Relaxed structures from a DFT study of Mg on B's site in BN (F-43m)

They can include metastable forms and reference structures, such as a clean host or a free molecule. Learned potentials proposed many of the starting structures, and made any amorphous part.

A periodic cell (B63MgN64, charge -1), relaxed in HSE06:
128
Lattice="-7.2194 0 7.2194 0 7.2194 7.2194 -7.2194 7.2194 0" pbc="T T T"
Mg -7.219 7.219 0.002
N -2.706 2.706 2.705
N -4.513 4.513 2.705
N -6.32 6.319 2.708
N -8.118 8.118 2.709
B -3.61 3.609 3.61
B -5.418 5.417 3.609
B -7.219 7.218 3.607
B -9.021 9.02 3.608
N -4.513 2.706 4.512
N -6.317 4.512 4.512
N -2.707 4.513 4.511
N -8.123 6.315 4.513
N -4.513 6.316 4.512
N -9.925 8.122 4.512
N -6.316 8.122 4.512
N -8.122 9.925 4.512
B -5.418 3.607 5.418
B -7.22 5.413 5.415
B -3.608 5.417 5.419
B -9.025 7.218 5.415
B -5.414 7.219 5.415
B -10.831 9.02 5.418
B -7.218 9.025 5.414
B -9.021 10.83 5.418
N -6.32 2.71 6.319
N -8.123 4.513 6.315
N -4.513 4.512 6.316
N -9.925 6.315 6.315
N -6.317 6.317 6.316
N -2.71 6.319 6.319
N -11.729 8.118 6.319
N -8.121 8.121 6.316
N -4.513 8.122 6.315
N -9.925 9.925 6.316
N -6.316 9.925 6.315
N -8.119 11.728 6.319
B -7.219 3.606 7.22
B -9.025 5.413 7.22
B -5.414 5.413 7.221
B -10.832 7.219 7.22
B -7.219 7.219 7.22
B -3.606 7.218 7.22
B -9.025 9.024 7.221
B -5.413 9.025 7.219
B -10.829 10.828 7.226
B -7.22 10.832 7.221
B -12.611 9.046 7.255
B -9.047 12.61 7.255
N -8.118 2.709 8.117
N -9.926 4.512 8.121
N -6.315 4.513 8.122
N -11.729 6.32 8.118
N -8.121 6.317 8.12
N -4.514 6.315 8.122
N -9.925 8.123 8.122
N -6.317 8.121 8.12
N -2.71 8.117 8.118
N -8.123 9.925 8.122
N -4.513 9.925 8.121
N -11.705 9.952 8.122
N -9.953 11.705 8.122
N -6.32 11.728 8.118
N -13.39 8.268 8.267
N -8.268 13.39 8.266
B -9.021 3.607 9.021
B -10.831 5.418 9.021
B -7.219 5.413 9.026
B -9.025 7.219 9.026
B -5.414 7.218 9.026
B -12.611 7.254 9.047
B -14.404 9.046 9.047
B -10.824 9.029 9.031
B -7.22 9.024 9.026
B -3.608 9.02 9.021
B -12.628 10.833 9.031
B -9.029 10.824 9.031
B -5.418 10.83 9.022
B -10.833 12.628 9.03
B -7.255 12.611 9.047
B -9.047 14.403 9.048
N -8.122 4.512 9.925
N -9.926 6.316 9.925
N -6.315 6.315 9.924
N -8.123 8.122 9.924
N -4.513 8.122 9.925
N -9.927 9.927 9.926
N -6.317 9.925 9.925
N -11.731 11.731 9.926
N -11.705 8.123 9.952
N -13.535 9.952 9.952
N -8.123 11.704 9.952
N -9.953 13.535 9.952
B -9.021 5.417 10.831
B -10.829 7.225 10.83
B -7.219 7.218 10.833
B -12.629 9.029 10.835
B -9.029 9.029 10.825
B -5.418 9.02 10.831
B -14.432 10.828 10.83
B -10.829 10.829 10.83
B -7.225 10.828 10.83
B -12.629 12.628 10.826
B -9.029 12.628 10.835
B -10.829 14.432 10.83
N -8.119 6.319 11.727
N -9.952 8.123 11.705
N -6.32 8.118 11.727
N -11.731 9.927 11.73
N -8.123 9.952 11.705
N -13.535 11.705 11.705
N -9.927 11.731 11.73
N -11.706 13.534 11.705
B -9.046 7.254 12.612
B -10.834 9.029 12.63
B -7.254 9.046 12.612
B -12.629 10.824 12.63
B -9.029 10.833 12.63
B -14.404 12.611 12.613
B -10.825 12.628 12.63
B -12.611 14.403 12.612
N -8.267 8.267 13.39
N -13.391 13.39 13.389
N -9.952 9.952 13.534
N -11.706 11.705 13.534
B -9.046 9.045 14.404
B -10.829 10.828 14.433
B -12.612 12.611 14.404

A periodic cell (B63MgN64, net moment 1 μB), relaxed in HSE06 with forces of up to 0.13 eV/Å left:
128
Lattice="-7.2194 0 7.2194 0 7.2194 7.2194 -7.2194 7.2194 0" pbc="T T T"
B -0.004 1.841 1.841
B -1.808 3.61 1.805
B -3.608 5.41 1.805
B -5.378 7.213 1.84
N -2.708 2.706 2.705
N -4.513 4.511 2.705
N -6.318 6.317 2.708
N -8.121 8.12 2.708
B -1.809 1.805 3.612
B -3.61 3.608 3.609
B -0.005 3.613 3.614
B -5.413 5.409 3.612
B -1.802 5.416 3.613
B -7.22 7.218 3.612
B -3.606 7.213 3.614
B -5.411 9.028 3.624
N -4.513 2.705 4.509
N -6.316 4.511 4.51
N -2.707 4.512 4.511
N -8.123 6.315 4.511
N -4.512 6.314 4.511
N -9.927 8.122 4.511
N -6.317 8.121 4.511
N -8.124 9.926 4.511
B -3.609 1.804 5.411
B -5.415 3.609 5.41
B -1.803 3.612 5.416
B -7.219 5.412 5.414
B -3.606 5.415 5.416
B -9.026 7.219 5.415
B -5.413 7.217 5.416
B -7.22 9.025 5.416
B -3.616 9.026 5.412
B -5.412 10.822 5.411
N -6.319 2.708 6.316
N -8.123 4.511 6.314
N -4.513 4.511 6.313
N -9.928 6.315 6.314
N -6.318 6.315 6.315
N -2.708 6.318 6.318
N -11.731 8.119 6.316
N -8.123 8.121 6.315
N -4.513 8.12 6.314
N -9.927 9.925 6.313
N -6.318 9.924 6.314
N -8.119 11.73 6.318
B -5.384 1.834 7.207
B -7.22 3.611 7.219
B -3.607 3.611 7.208
B -9.025 5.413 7.22
B -5.414 5.415 7.219
Mg -14.426 7.231 7.235
B -10.828 7.218 7.219
B -7.22 7.218 7.22
B -3.609 7.217 7.219
B -9.023 9.023 7.219
B -5.415 9.023 7.219
B -7.221 10.829 7.219
B -3.612 10.826 7.213
B -9.043 12.614 7.236
N -8.12 2.708 8.119
N -9.927 4.511 8.121
N -6.316 4.512 8.121
N -11.73 6.317 8.119
N -8.122 6.315 8.119
N -4.514 6.314 8.12
N -9.927 8.121 8.121
N -6.318 8.12 8.119
N -2.711 8.117 8.117
N -11.711 9.946 8.13
N -8.124 9.924 8.12
N -4.514 9.924 8.12
N -9.952 11.705 8.126
N -6.321 11.727 8.117
N -13.357 8.301 8.302
N -8.265 13.391 8.273
B -5.413 3.622 9.03
B -7.221 5.415 9.025
B -3.618 5.411 9.028
B -9.023 7.217 9.025
B -5.416 7.218 9.024
B -10.816 9.025 9.029
B -7.22 9.022 9.024
B -3.611 9.02 9.021
B -9.027 10.82 9.028
B -5.417 10.826 9.021
B -7.25 12.6 9.048
B -9.056 14.408 9.048
N -8.124 4.511 9.925
N -9.927 6.314 9.925
N -6.317 6.314 9.922
N -11.709 8.127 9.949
N -8.124 8.12 9.923
N -4.514 8.121 9.923
N -13.531 9.949 9.949
N -9.928 9.925 9.925
N -6.317 9.923 9.923
N -11.733 11.73 9.925
N -9.953 13.533 9.95
N -8.124 11.704 9.95
B -5.413 5.41 10.824
B -7.221 7.217 10.83
B -9.028 9.025 10.823
B -5.419 9.019 10.828
B -10.83 10.827 10.829
B -7.224 10.825 10.828
B -9.03 12.627 10.835
B -10.831 14.433 10.828
N -8.119 6.319 11.728
N -9.951 8.123 11.705
N -6.321 8.117 11.725
N -11.732 9.925 11.729
N -8.124 9.95 11.703
N -13.535 11.705 11.705
N -9.928 11.729 11.729
N -11.707 13.533 11.703
B -9.042 7.246 12.613
B -7.256 9.043 12.603
B -9.03 10.832 12.628
B -14.409 12.614 12.613
B -10.826 12.627 12.629
B -12.614 14.401 12.604
N -8.26 8.266 13.397
N -13.393 13.397 13.397
N -9.952 9.95 13.533
N -11.708 11.704 13.533
B -9.052 9.044 14.403
B -12.614 12.605 14.402

A periodic cell (B63MgN64, charge +3), relaxed in HSE06:
128
Lattice="-7.2194 0 7.2194 0 7.2194 7.2194 -7.2194 7.2194 0" pbc="T T T"
B -3.609 3.609 0.007
Mg -7.219 7.219 0.009
B -3.613 1.811 1.806
B -5.408 3.604 1.807
B -1.81 3.613 1.806
B -3.605 5.409 1.805
N -2.708 2.707 2.708
N -4.511 4.512 2.707
N -6.318 6.318 2.71
N -8.12 8.119 2.711
B -3.611 0.023 3.608
B -5.411 1.809 3.605
B -1.811 1.812 3.611
B -7.2 3.607 3.608
B -3.611 3.609 3.608
B -0.019 3.611 3.608
B -9.024 5.413 3.618
B -5.408 5.406 3.612
B -1.807 5.409 3.605
B -7.219 7.218 3.612
B -3.608 7.196 3.608
B -5.414 9.024 3.619
N -4.512 2.706 4.514
N -6.316 4.512 4.513
N -2.708 4.512 4.513
N -8.123 6.316 4.513
N -4.511 6.314 4.513
N -9.926 8.123 4.513
N -6.316 8.121 4.513
N -8.124 9.926 4.514
B -3.607 1.809 5.408
B -9.025 3.618 5.411
B -5.41 3.612 5.407
B -1.81 3.607 5.407
B -10.82 5.414 5.413
B -7.217 5.415 5.413
B -3.613 5.408 5.409
B -9.023 7.222 5.414
B -5.415 7.216 5.413
B -7.221 9.023 5.413
B -3.619 9.023 5.412
B -5.413 10.819 5.411
N -6.318 2.711 6.322
N -8.122 4.513 6.317
N -4.513 4.511 6.318
N -9.926 6.316 6.317
N -6.317 6.317 6.317
N -2.709 6.317 6.321
N -11.729 8.12 6.322
N -8.121 8.122 6.317
N -4.512 8.121 6.318
N -9.926 9.925 6.317
N -6.316 9.925 6.318
N -8.12 11.727 6.321
B -5.386 1.833 7.216
B -7.219 3.616 7.217
B -3.609 3.609 7.194
B -9.024 5.415 7.219
B -5.417 5.417 7.215
B -1.833 5.385 7.216
B -10.822 7.219 7.218
B -7.22 7.219 7.217
B -3.617 7.218 7.217
B -9.022 9.021 7.215
B -5.415 9.023 7.219
B -7.219 10.822 7.218
N -8.118 2.711 8.122
N -9.926 4.512 8.125
N -6.315 4.514 8.124
N -11.729 6.319 8.122
N -8.122 6.316 8.123
N -4.513 6.316 8.124
N -9.925 8.122 8.125
N -6.317 8.122 8.123
N -2.711 8.118 8.122
N -8.123 9.924 8.124
N -4.512 9.926 8.125
N -11.705 9.954 8.14
N -9.953 11.703 8.141
N -6.319 11.726 8.123
N -13.364 8.294 8.298
N -8.295 13.362 8.298
B -7.219 1.833 9.048
B -5.415 3.623 9.022
B -7.222 5.417 9.021
B -3.623 5.415 9.021
B -12.606 7.216 9.046
B -9.021 7.215 9.02
B -5.417 7.222 9.021
B -1.833 7.222 9.046
B -10.816 9.024 9.02
B -7.217 9.021 9.021
B -9.024 10.815 9.021
B -7.22 12.604 9.047
N -8.123 4.512 9.927
N -9.925 6.315 9.929
N -6.316 6.316 9.928
N -8.123 8.121 9.928
N -4.513 8.123 9.928
N -9.927 9.926 9.931
N -6.316 9.925 9.928
N -11.731 11.731 9.931
N -11.701 8.139 9.958
N -13.521 9.956 9.957
N -8.137 11.701 9.957
N -9.957 13.518 9.958
B -5.417 5.415 10.816
B -7.219 7.219 10.82
B -9.022 9.023 10.816
B -10.829 10.829 10.824
N -8.119 6.318 11.732
N -9.95 8.135 11.71
N -6.319 8.12 11.731
N -11.728 9.928 11.734
N -8.132 9.953 11.709
N -13.525 11.704 11.708
N -9.929 11.73 11.735
N -11.708 13.522 11.71
B -9.048 7.219 12.607
B -5.39 7.219 12.606
B -7.225 9.049 12.604
B -14.433 12.608 12.604
N -8.283 8.285 13.379
N -13.375 13.373 13.379
N -9.953 9.954 13.532
N -11.705 11.703 13.532
B -9.055 9.053 14.423
B -12.604 12.604 14.423

A periodic cell (B63MgN64, charge +1, net moment 2 μB), relaxed in DD-RSH-CAM with forces of up to 0.25 eV/Å left:
128
Lattice="-7.2194 0 7.2194 0 7.2194 7.2194 -7.2194 7.2194 0" pbc="T T T"
B -3.61 3.609 0
Mg -7.219 7.219 0.04
B -1.848 0.009 1.839
B -3.614 1.809 1.808
B -5.411 3.604 1.808
B -1.808 3.614 1.808
B -3.604 5.41 1.807
B -5.371 7.21 1.84
N -2.709 2.708 2.706
N -4.511 4.51 2.706
N -6.317 6.316 2.703
N -8.121 8.121 2.703
B -3.615 0.008 3.613
B -5.416 1.803 3.612
B -1.812 1.812 3.615
B -7.212 3.603 3.613
B -3.61 3.609 3.612
B -0.008 3.615 3.613
B -9.027 5.41 3.623
B -5.408 5.406 3.615
B -1.803 5.415 3.612
B -7.219 7.218 3.616
B -3.604 7.21 3.613
B -5.411 9.028 3.623
N -4.512 2.706 4.511
N -6.313 4.51 4.509
N -2.707 4.512 4.511
N -8.122 6.317 4.511
N -4.51 6.312 4.508
N -9.928 8.125 4.508
N -6.317 8.121 4.511
N -8.125 9.928 4.509
B -3.608 1.807 5.411
B -9.027 3.616 5.412
B -5.412 3.611 5.411
B -1.807 3.608 5.411
B -10.823 5.412 5.412
B -7.216 5.413 5.415
B -3.611 5.411 5.411
B -9.025 7.223 5.415
B -5.413 7.215 5.415
B -7.223 9.025 5.415
B -3.616 9.026 5.412
B -5.412 10.822 5.412
N -6.317 2.708 6.317
N -8.121 4.514 6.314
N -4.51 4.51 6.312
N -9.924 6.317 6.314
N -6.316 6.316 6.315
N -2.708 6.316 6.317
N -11.731 8.121 6.317
N -8.122 8.121 6.315
N -4.514 8.121 6.314
N -9.928 9.928 6.312
N -6.318 9.924 6.314
N -8.121 11.73 6.317
B -5.377 1.842 7.208
B -7.218 3.615 7.218
B -3.61 3.609 7.205
B -9.024 5.415 7.223
B -5.415 5.415 7.217
B -1.842 5.376 7.208
B -10.824 7.22 7.218
B -7.219 7.219 7.22
B -3.615 7.218 7.218
B -9.024 9.023 7.216
B -5.415 9.023 7.223
B -7.22 10.822 7.219
N -8.12 2.711 8.118
N -9.926 4.512 8.123
N -6.316 4.515 8.119
N -11.727 6.318 8.118
N -8.121 6.317 8.12
N -4.515 6.316 8.12
N -9.924 8.121 8.119
N -6.318 8.121 8.12
N -2.711 8.12 8.118
N -11.708 9.95 8.129
N -8.122 9.922 8.119
N -4.512 9.926 8.123
N -9.95 11.707 8.13
N -6.318 11.726 8.118
N -13.358 8.3 8.3
N -8.3 13.357 8.3
B -5.412 3.626 9.026
B -7.222 5.416 9.025
B -3.626 5.412 9.025
B -9.022 7.216 9.025
B -5.417 7.221 9.025
B -10.812 9.026 9.025
B -7.217 9.021 9.026
B -9.026 10.811 9.026
B -7.226 1.85 9.06
B -7.212 12.588 9.06
N -8.124 4.513 9.926
N -9.926 6.314 9.926
N -6.317 6.317 9.922
N -11.708 8.131 9.945
N -8.121 8.121 9.923
N -4.513 8.123 9.926
N -9.926 9.925 9.925
N -6.314 9.925 9.926
N -13.528 9.95 9.946
N -11.732 11.732 9.925
N -8.13 11.706 9.946
N -9.95 13.526 9.945
B -5.415 5.414 10.822
B -7.219 7.219 10.828
B -9.024 9.024 10.822
B -10.829 10.829 10.829
N -8.118 6.32 11.729
N -9.949 8.125 11.705
N -6.32 8.118 11.729
N -11.732 9.925 11.729
N -8.124 9.949 11.706
N -13.534 11.708 11.706
N -9.926 11.732 11.729
N -11.709 13.532 11.706
B -9.045 7.24 12.609
B -7.243 9.046 12.608
B -14.416 12.611 12.608
B -12.613 14.416 12.609
N -8.266 8.267 13.402
N -13.392 13.39 13.402
N -9.952 9.952 13.533
N -11.706 11.705 13.533
B -9.056 9.055 14.409
B -12.602 12.602 14.409

A periodic cell (B63MgN64, charge -1), relaxed in DD-RSH-CAM:
128
Lattice="-7.2194 0 7.2194 0 7.2194 7.2194 -7.2194 7.2194 0" pbc="T T T"
Mg -7.219 7.219 0.002
N -2.706 2.706 2.705
N -4.513 4.513 2.705
N -6.32 6.32 2.708
N -8.118 8.117 2.709
B -3.61 3.609 3.61
B -5.418 5.417 3.609
B -7.219 7.218 3.607
B -9.021 9.02 3.608
N -4.513 2.706 4.512
N -6.317 4.512 4.512
N -2.706 4.513 4.512
N -8.123 6.315 4.513
N -4.513 6.316 4.512
N -9.925 8.121 4.512
N -6.316 8.122 4.513
N -8.122 9.925 4.512
B -5.418 3.607 5.418
B -7.22 5.413 5.415
B -3.608 5.417 5.419
B -9.025 7.218 5.415
B -5.414 7.219 5.415
B -10.831 9.02 5.419
B -7.218 9.024 5.415
B -9.021 10.83 5.419
N -6.32 2.71 6.319
N -8.123 4.513 6.315
N -4.513 4.512 6.316
N -9.925 6.315 6.315
N -6.317 6.317 6.316
N -2.71 6.319 6.319
N -11.729 8.118 6.319
N -8.121 8.121 6.316
N -4.513 8.122 6.315
N -9.925 9.925 6.316
N -6.316 9.925 6.315
N -8.119 11.728 6.319
B -7.219 3.606 7.22
B -9.025 5.413 7.22
B -5.414 5.413 7.221
B -10.832 7.219 7.221
B -7.219 7.219 7.22
B -3.606 7.218 7.22
B -9.025 9.024 7.221
B -5.413 9.024 7.22
B -10.829 10.828 7.227
B -7.22 10.832 7.221
B -12.611 9.047 7.256
B -9.047 12.61 7.256
N -8.118 2.709 8.117
N -9.926 4.512 8.121
N -6.315 4.513 8.122
N -11.729 6.32 8.117
N -8.121 6.317 8.12
N -4.514 6.315 8.122
N -9.925 8.123 8.122
N -6.317 8.121 8.12
N -2.71 8.117 8.117
N -8.123 9.924 8.122
N -4.513 9.925 8.121
N -11.706 9.952 8.122
N -9.952 11.705 8.122
N -6.32 11.728 8.117
N -13.391 8.266 8.265
N -8.266 13.391 8.265
B -9.02 3.607 9.021
B -10.831 5.418 9.021
B -7.219 5.413 9.026
B -9.025 7.219 9.026
B -5.414 7.218 9.026
B -12.611 7.255 9.047
B -14.403 9.046 9.047
B -10.824 9.029 9.031
B -7.22 9.024 9.026
B -3.608 9.02 9.021
B -12.628 10.834 9.031
B -9.029 10.824 9.031
B -5.418 10.83 9.022
B -10.834 12.628 9.031
B -7.256 12.611 9.047
B -9.047 14.402 9.048
N -8.122 4.512 9.925
N -9.926 6.317 9.925
N -6.315 6.315 9.924
N -8.123 8.122 9.924
N -4.513 8.121 9.925
N -9.927 9.927 9.926
N -6.317 9.925 9.925
N -11.731 11.731 9.926
N -11.706 8.123 9.952
N -13.535 9.952 9.952
N -8.123 11.705 9.952
N -9.953 13.535 9.952
B -9.021 5.417 10.831
B -10.829 7.226 10.83
B -7.219 7.218 10.833
B -12.629 9.029 10.835
B -9.029 9.029 10.825
B -5.418 9.02 10.832
B -14.431 10.828 10.83
B -10.829 10.829 10.83
B -7.226 10.828 10.83
B -12.629 12.628 10.826
B -9.029 12.628 10.835
B -10.829 14.431 10.83
N -8.119 6.32 11.727
N -9.952 8.123 11.705
N -6.32 8.118 11.727
N -11.731 9.927 11.73
N -8.123 9.951 11.705
N -13.535 11.705 11.705
N -9.927 11.731 11.73
N -11.706 13.534 11.705
B -9.046 7.255 12.612
B -10.834 9.029 12.63
B -7.255 9.046 12.612
B -12.629 10.823 12.63
B -9.029 10.834 12.63
B -14.403 12.611 12.612
B -10.824 12.628 12.63
B -12.611 14.402 12.612
N -8.266 8.266 13.391
N -13.392 13.392 13.391
N -9.952 9.951 13.534
N -11.706 11.705 13.534
B -9.046 9.045 14.403
B -10.829 10.828 14.432
B -12.612 12.611 14.403

A periodic cell (B63MgN64, net moment 1 μB), relaxed in DD-RSH-CAM with forces of up to 0.32 eV/Å left:
128
Lattice="-7.2194 0 7.2194 0 7.2194 7.2194 -7.2194 7.2194 0" pbc="T T T"
B -0.009 1.844 1.844
B -1.809 3.611 1.806
B -3.609 5.409 1.806
B -5.376 7.207 1.843
N -2.708 2.704 2.705
N -4.514 4.509 2.705
N -6.321 6.316 2.708
N -8.122 8.117 2.707
B -1.809 1.804 3.613
B -3.61 3.608 3.609
B -0.004 3.613 3.614
B -5.414 5.409 3.612
B -1.802 5.416 3.614
B -7.221 7.218 3.614
B -3.607 7.213 3.613
B -5.411 9.027 3.627
N -4.514 2.705 4.509
N -6.317 4.511 4.51
N -2.707 4.511 4.512
N -8.123 6.314 4.511
N -4.512 6.314 4.511
N -9.928 8.12 4.51
N -6.317 8.121 4.513
N -8.124 9.926 4.511
B -3.608 1.804 5.409
B -5.415 3.61 5.41
B -7.219 5.412 5.415
B -3.606 5.416 5.416
B -9.025 7.219 5.414
B -5.413 7.217 5.417
B -7.222 9.024 5.418
B -3.616 9.025 5.412
B -9.021 10.831 5.417
B -5.412 10.822 5.412
N -6.321 2.707 6.314
N -8.123 4.511 6.314
N -4.512 4.51 6.313
N -9.926 6.315 6.314
N -6.317 6.314 6.315
N -2.706 6.318 6.319
N -11.731 8.117 6.314
N -8.123 8.119 6.316
N -4.515 8.12 6.315
N -9.928 9.926 6.314
N -6.318 9.923 6.314
N -8.119 11.731 6.319
B -5.382 1.837 7.201
B -7.22 3.611 7.219
B -3.609 3.61 7.211
B -9.025 5.413 7.22
B -5.414 5.414 7.219
Mg -14.426 7.23 7.231
B -10.827 7.218 7.218
B -7.219 7.218 7.22
B -3.608 7.218 7.22
B -9.023 9.025 7.219
B -5.416 9.023 7.221
B -7.221 10.829 7.219
B -9.043 12.614 7.242
N -8.121 2.708 8.117
N -9.927 4.511 8.119
N -6.318 4.512 8.12
N -11.729 6.317 8.116
N -8.123 6.316 8.12
N -4.514 6.314 8.119
N -9.925 8.121 8.12
N -6.319 8.118 8.119
N -2.709 8.117 8.117
N -11.713 9.943 8.134
N -8.124 9.923 8.12
N -4.513 9.924 8.12
N -9.954 11.704 8.125
N -6.323 11.728 8.116
N -13.345 8.312 8.313
N -8.256 13.401 8.265
B -5.413 3.625 9.029
B -7.221 5.415 9.026
B -3.618 5.411 9.028
B -9.023 7.217 9.026
B -5.415 7.218 9.025
B -10.813 9.025 9.029
B -7.219 9.023 9.024
B -3.612 9.019 9.021
B -9.027 10.821 9.028
B -5.419 10.826 9.02
B -7.255 12.6 9.047
B -9.057 14.402 9.048
N -8.124 4.511 9.924
N -9.927 6.314 9.924
N -6.318 6.315 9.922
N -11.71 8.13 9.947
N -8.123 8.121 9.922
N -4.513 8.12 9.924
N -13.528 9.948 9.948
N -9.928 9.925 9.925
N -6.317 9.925 9.924
N -11.732 11.729 9.925
N -8.124 11.703 9.951
N -9.954 13.532 9.951
B -5.412 5.41 10.822
B -7.22 7.218 10.83
B -9.028 9.025 10.822
B -5.419 9.019 10.827
B -10.829 10.828 10.83
B -7.226 10.825 10.828
B -9.03 12.626 10.834
B -10.833 14.431 10.828
N -8.118 6.319 11.729
N -9.952 8.123 11.704
N -6.321 8.117 11.726
N -11.732 9.925 11.73
N -8.125 9.95 11.703
N -13.534 11.705 11.704
N -9.928 11.729 11.729
N -11.708 13.531 11.704
B -9.044 7.248 12.612
B -7.259 9.044 12.601
B -9.03 10.832 12.628
B -14.407 12.613 12.613
B -10.824 12.627 12.628
B -12.614 14.398 12.601
N -8.256 8.263 13.4
N -13.395 13.4 13.4
N -9.954 9.951 13.532
N -11.707 11.704 13.531
B -9.055 9.045 14.4
B -10.832 10.827 14.432
B -12.613 12.602 14.4

A periodic cell (B63MgN64, charge +3), relaxed in DD-RSH-CAM with forces of up to 0.13 eV/Å left:
128
Lattice="-7.2194 0 7.2194 0 7.2194 7.2194 -7.2194 7.2194 0" pbc="T T T"
B -3.609 3.609 0.007
Mg -7.219 7.219 0.01
B -3.613 1.811 1.806
B -5.408 3.604 1.808
B -1.811 3.613 1.807
B -3.605 5.408 1.806
B -5.386 7.214 1.827
N -2.708 2.707 2.708
N -4.511 4.513 2.706
N -6.318 6.318 2.711
N -8.12 8.119 2.711
B -3.612 0.025 3.608
B -5.411 1.809 3.605
B -1.811 1.813 3.612
B -7.199 3.607 3.608
B -3.611 3.609 3.608
B -0.02 3.611 3.609
B -9.024 5.413 3.62
B -5.408 5.405 3.612
B -1.807 5.409 3.605
B -7.219 7.218 3.613
B -3.608 7.194 3.608
B -5.414 9.025 3.62
N -4.512 2.706 4.513
N -6.316 4.512 4.513
N -2.708 4.513 4.512
N -8.123 6.316 4.513
N -4.511 6.314 4.513
N -9.926 8.123 4.512
N -6.316 8.121 4.513
N -8.124 9.926 4.513
B -3.606 1.809 5.408
B -9.025 3.619 5.412
B -5.41 3.613 5.406
B -1.81 3.607 5.407
B -10.82 5.413 5.413
B -7.218 5.415 5.414
B -3.613 5.407 5.408
B -9.023 7.222 5.415
B -5.415 7.216 5.414
B -7.221 9.023 5.413
B -3.619 9.023 5.413
B -5.413 10.819 5.411
N -6.318 2.711 6.321
N -8.122 4.513 6.317
N -4.513 4.511 6.317
N -9.927 6.316 6.317
N -6.317 6.317 6.317
N -2.709 6.317 6.321
N -11.729 8.12 6.322
N -8.121 8.122 6.317
N -4.512 8.122 6.317
N -9.926 9.925 6.316
N -6.317 9.926 6.317
N -8.12 11.727 6.321
B -5.387 1.833 7.213
B -7.219 3.617 7.217
B -3.609 3.609 7.191
B -9.024 5.415 7.219
B -5.417 5.417 7.215
B -1.833 5.385 7.213
B -10.821 7.219 7.218
B -7.22 7.219 7.217
B -3.617 7.218 7.217
B -9.022 9.021 7.215
B -5.415 9.023 7.219
B -7.219 10.821 7.218
N -8.118 2.711 8.121
N -9.926 4.512 8.125
N -6.315 4.513 8.123
N -11.729 6.319 8.121
N -8.122 6.315 8.122
N -4.513 6.315 8.124
N -9.925 8.122 8.124
N -6.317 8.122 8.122
N -2.711 8.118 8.121
N -8.123 9.924 8.123
N -4.512 9.926 8.124
N -11.704 9.955 8.141
N -9.954 11.703 8.142
N -6.319 11.726 8.122
N -13.36 8.298 8.303
N -8.298 13.359 8.302
B -7.22 1.834 9.048
B -5.415 3.624 9.022
B -7.222 5.417 9.021
B -3.624 5.415 9.021
B -9.021 7.215 9.02
B -5.418 7.222 9.021
B -1.833 7.224 9.046
B -10.815 9.023 9.02
B -7.217 9.02 9.021
B -9.024 10.813 9.021
B -7.219 12.603 9.048
N -8.122 4.511 9.927
N -9.925 6.315 9.928
N -6.315 6.316 9.928
N -8.123 8.121 9.928
N -4.513 8.123 9.927
N -9.927 9.926 9.931
N -6.316 9.925 9.927
N -11.731 11.731 9.931
N -11.7 8.142 9.959
N -13.519 9.957 9.958
N -8.139 11.7 9.957
N -9.958 13.516 9.959
B -5.417 5.415 10.817
B -7.219 7.219 10.82
B -9.021 9.023 10.816
B -10.829 10.829 10.824
N -8.119 6.319 11.731
N -9.949 8.136 11.71
N -6.32 8.12 11.731
N -11.728 9.928 11.735
N -8.133 9.954 11.709
N -13.525 11.704 11.708
N -9.93 11.729 11.735
N -11.708 13.521 11.71
B -7.213 5.389 12.604
B -9.048 7.218 12.606
B -5.391 7.22 12.606
B -7.225 9.049 12.604
N -8.282 8.284 13.38
N -13.376 13.374 13.38
N -9.954 9.954 13.532
N -11.705 11.702 13.532
B -9.055 9.053 14.422
B -12.604 12.604 14.422
